DFT results

compound, symmetry, system, functional, remark, cell volume per atom [A^3/atom], measured
orthorhombic TiMoSe4, "Pmma, #51", at 3 GPa, PBE+D3(BJ), -, 19.2, -
β-Nb2N, P-31m, +1.2% biaxial strain in the (0001) plane, GGA-PBEsol, -, 13.4, -
orthorhombic stannous bromide (SnBr2), "Pnma, #62", -, rev-vdW-DF2, -, 31.0, -
orthorhombic CdZnSnO4, "Pmc21, #26", at 4 GPa, SevenNet-0 (machine-learned potential), -, 12.0, -
orthorhombic CoPt3Ni2Cu6, "Pmm2, #25", +1.2% biaxial strain in the (100) plane, GGA-PBEsol, -, 12.4, -
RuNiAl2, P4/mmm, +1.6% uniaxial strain along [001], GGA-PBE, -, 13.0, -
orthorhombic MnCoNi2, "Pmmm, #47", -2% uniaxial strain along [100], SevenNet-l3i5 (machine-learned potential), -, 11.2, -
Cs5Sr2As3, I4/mmm, -, GGA-PBEsol, -, 40.2, -
Ag3PS4, Pmn21, +1.2% biaxial strain in the (001) plane, r2SCAN meta-GGA, -, 21.5, unstrained Ag3PS4 (Pmn21): volume 21.32 Å³/atom (diffraction)
trigonal Ta3WC2, "P-3m1, #164", P-3m1 order with 25% unlike pairs, r2SCAN meta-GGA, -, 13.5, -
W3MoGeSi7, Pm, -1% biaxial strain in the (010) plane, PET-OMat-S (machine-learned potential), -, 13.6, -
tetragonal Si2C3, "I-4m2, #119", -, Tersoff (force field), -, 9.4, -
ilmenite magnesium metatitanate, -, at 2.5 GPa, DFT-LDA, -, 9.9, MgTiO3 (R-3) at ambient pressure: volume 10.25 Å³/atom (diffraction)
cubic Ti4CN3, "Pm-3m, #221", at 5 GPa, GFN1-xTB (tight binding), -, 9.2, -
trigonal ordered CdS0.5Te0.5, "P3m1, #156", +0.5% uniaxial strain along [11-20], PBE+D3, -, 30.1, -
trigonal PbGeCl6, "P312, #149", -, PBE+D3(BJ), -, 30.3, -
TiWAl2, I4/mmm, -, EAM (force field), -, 17.3, -
cubic Al3Fe, "Pm-3m, #221", -2.4% biaxial strain in the (110) plane, GGA-PBE, doubtful, 13.3, -
orthorhombic ordered Hf0.75Zr0.25O2, "Amm2, #38", -1.6% uniaxial strain along [100], PET-OMat-S (machine-learned potential), -, 11.3, -
Hf4C3N, R-3m, -, GGA-PBEsol, -, 12.1, -
monoclinic LaTi2SbO6, "Cm, #8", at 4 GPa, SevenNet-l3i5 (machine-learned potential), -, 12.4, -
tetragonal lutetia (Lu2O3), "P-4m2, #115", -, GGA-PBEsol, -, 14.4, Lu2O3 (I213): volume 14.02 Å³/atom (diffraction)
CaV2As2, P-3m1, +0.75% biaxial strain in the (0001) plane, GGA-PBE, -, 19.9, -
InSc3O6, Pm, -, GGA-PBE, -, 12.8, -